First-principles data

Task: estimate the DFT-PBE result for WVO4 (Cmmm) (+2% biaxial strain in the (001) plane).
Answer: volume 10.8 Å³/atom

Task: estimate the DFT-PBEsol result for Ti2PtNiSi2 (P21/m, #11).
Answer: volume 13.7 Å³/atom

Task: estimate the r2SCAN+D3(BJ) result for zinc blende aluminum phosphide (F-43m, #216) (at 1.5 GPa).
Answer: volume 20.0 Å³/atom

Q: What does PET-MAD-S 1.6 (machine-learned potential) give for LiAsSe2 (Cc)?
A: The volume is 22.8 Å³/atom.
In experiments on LiAsSe2 (Cc), the volume is 21.74 Å³/atom (100 K, diffraction).

Q: What does GFN1-xTB (tight binding) give for ordered Ga0.5Al0.5P0.75As0.25 (Amm2, #38)?
A: The volume is 22.0 Å³/atom.

Task: estimate the DFT-PBE result for HfCrN2 (P4/mmm, #123).
Answer: volume 10.7 Å³/atom

Q: What does DFT-PBE give for Na3ScF2I4 (I4/mmm, #139)?
A: The volume is 44.7 Å³/atom.

Q: What does PET-MAD-S 1.6 (machine-learned potential) give for Ti2NbCo9 (Cmmm, #65)?
A: The volume is 11.3 Å³/atom.

Task: estimate the SevenNet-0 (machine-learned potential) result for SrRuO3 (SRO) (I4/mcm, #140).
Answer: volume 12.5 Å³/atom
Experiment gives SrRuO3 (Pnma) a volume of 12.08 Å³/atom (diffraction).

Task: estimate the DFT-PBEsol result for Mn3Co6Ga2Si (I4/mmm).
Answer: volume 11.0 Å³/atom

Q: What does DFT-PBEsol give for zinc blende cadmium sulfide (F-43m, #216)?
A: The volume is 24.8 Å³/atom.
Experimentally, it has a volume of 24.81 Å³/atom (diffraction).

Q: What does PET-OMAD-S (machine-learned potential) give for Ag3Cl2Br (I4/mmm, #139)?
A: The volume is 21.1 Å³/atom.

Task: estimate the DFT-PBEsol result for ordered SnSe0.5Te0.5 (R-3m, #166).
Answer: volume 28.6 Å³/atom

Task: estimate the SevenNet-0+D3(BJ) (machine-learned potential) result for ordered CuIn0.5Al0.5O2 (C2/m, #12) ([100] axis strained uniaxially by -0.5%).
Answer: volume 12.0 Å³/atom

Task: estimate the MACE-MPA-0 (machine-learned potential) result for ordered CuIn0.5Ga0.5O2 (P-3m1, #164) (under biaxial strain of -1.2% in the (0001) plane).
Answer: volume 12.7 Å³/atom

Q: What does DFT-PBEsol give for LaCu3Pt2 (P6/mmm, #191) ([1-100] axis strained uniaxially by +1.6%)?
A: The volume is 16.5 Å³/atom.

Task: estimate the DFT-PBE result for Y2ZnZrO6 (P21/c).
Answer: volume 12.6 Å³/atom

Q: What does PET-OMat-S (machine-learned potential) give for Ta3Co8Al (R3m, #160) (at 10 GPa)?
A: The volume is 11.9 Å³/atom.

Q: What does rigid-ion Morse (force field) give for GeSi3O8 (C2) (-0.8% biaxial strain in the (100) plane)?
A: The volume is 14.2 Å³/atom.

Q: What does DFT-r2SCAN give for In6N5P (P3m1)?
A: The volume is 17.0 Å³/atom.

Q: What does DFT (LDA) give for Pb2BiTaO6 (Pmm2)?
A: The volume is 16.2 Å³/atom.

Task: estimate the DFT-PBEsol result for In3AsSb2 (Imm2) (at 2 GPa).
Answer: volume 31.2 Å³/atom

Task: estimate the SevenNet-0+D3(BJ) (machine-learned potential) result for ordered GaSe0.75S0.25 (P3m1, #156) (under biaxial strain of +2% in the (0001) plane).
Answer: volume 24.6 Å³/atom

Q: What does DFT-PBEsol give for HfSnSi2O8 (I-4m2, #119)?
A: The volume is 10.7 Å³/atom.

Q: What does DFT-PBEsol give for hexagonal tungsten disilicide (under biaxial strain of -1% in the (11-20) plane)?
A: The volume is 13.1 Å³/atom.
In experiments on unstrained WSi2 (I4/mmm), the volume is 13.48 Å³/atom (diffraction).

Q: What does GFN1-xTB (tight binding) give for Ti9Nb (P-6m2, #187) ([0001] axis strained uniaxially by -3%)?
A: The volume is 16.9 Å³/atom.

Q: What does DFT-PBEsol give for ordered FeSe0.5Te0.5 (P-6m2, #187) ([1-100] axis strained uniaxially by +1.5%)?
A: The volume is 16.2 Å³/atom.

Task: estimate the DFT-PBEsol result for alpha-lithium aluminate (R-3m, #166) ([0001] axis strained uniaxially by -1.5%).
Answer: volume 8.1 Å³/atom
In experiments on unstrained LiAlO2 (P41212), the volume is 10.43 Å³/atom (345 K, diffraction).

Q: What does rigid-ion Morse (force field) give for ordered Zr0.25Ti0.75O2 (Cm, #8) (at 5 GPa)?
A: The volume is 12.5 Å³/atom.

Q: What does DFT-PBE give for ErNi4As2 (P42/mnm, #136)?
A: The volume is 14.0 Å³/atom.
Measurements on ErNi4As2 (P42/mnm) find a volume of 13.98 Å³/atom (diffraction).

Task: estimate the DFT-PBE result for CuIr2P2I2 (F-43m, #216).
Answer: volume 22.8 Å³/atom

Task: estimate the DFT-r2SCAN result for hexagonal sodium bismuthide (P63/mmc, #194).
Answer: volume 30.8 Å³/atom